{"formula": "Al₄CuCo₂Ru", "sg": "I4/mmm", "case": "under biaxial strain of -1.5% in the (001) plane", "xc": "r2SCAN meta-GGA", "volume [Å³ per atom]": 12}
{"formula": "GaCuZr", "sg": "P6₃/mmc", "xc": "r2SCAN meta-GGA", "volume [Å³ per atom]": 16}
{"formula": "Br", "sg": "C2/m", "xc": "HSE06+D3(BJ)", "volume [Å³ per atom]": 34, "lab value": "Br (Cmce): volume 31.89 Å³/atom (5 K, diffraction)"}
{"formula": "AlAg₂BaTe₄", "sg": "I-42m", "xc": "DFT (PBEsol)", "volume [Å³ per atom]": 30}
{"formula": "Ti₅Co₄Nb", "sg": "P4/mmm", "xc": "r2SCAN meta-GGA", "volume [Å³ per atom]": 14}
{"formula": "Sn5S2SeTe2", "sg": "R-3m", "xc": "SevenNet-0 (machine-learned potential)", "volume [Å³ per atom]": 28}
{"formula": "Cd3Zn2STe4", "sg": "Cm", "case": "at 3 GPa", "xc": "r2SCAN meta-GGA", "volume [Å³ per atom]": 29}
{"formula": "SnSiC2", "sg": "R3m", "xc": "r2SCAN+rVV10", "volume [Å³ per atom]": 13}
{"formula": "Hf3SeTe5", "sg": "P3m1", "xc": "r2SCAN+D3(BJ)", "volume [Å³ per atom]": 30}
{"formula": "RuMgO₄", "sg": "I4₁/amd", "xc": "HSE06 hybrid DFT", "volume [Å³ per atom]": 12}
{"formula": "beta-Sn", "sg": "I41/amd", "case": "+2.4% uniaxial strain along [001]", "xc": "PET-OMat-S (machine-learned potential)", "volume [Å³ per atom]": 29, "lab value": "unstrained Sn (I41/amd): volume 27.05 Å³/atom (diffraction)"}
{"formula": "Cu₅Ti", "sg": "F-43m", "xc": "PET-OMAD-S (machine-learned potential)", "volume [Å³ per atom]": 12}
{"formula": "ordered Ta₀.₅Nb₀.₅As₀.₅P₀.₅", "sg": "Cm", "xc": "DFT (PBEsol)", "volume [Å³ per atom]": 16}
{"formula": "BiScO₃", "sg": "Pm-3m", "xc": "PET-OMat-S (machine-learned potential)", "volume [Å³ per atom]": 14, "lab value": "BiScO3 (C2): volume 13.73 Å³/atom (diffraction)"}
{"formula": "In₂MgS₃", "sg": "P-3m1", "xc": "TM", "volume [Å³ per atom]": 21}
{"formula": "SrCaCu2As2", "sg": "P-3m1", "case": "+1.5% uniaxial strain along [0001]", "xc": "PET-OMAD-S (machine-learned potential)", "volume [Å³ per atom]": 21}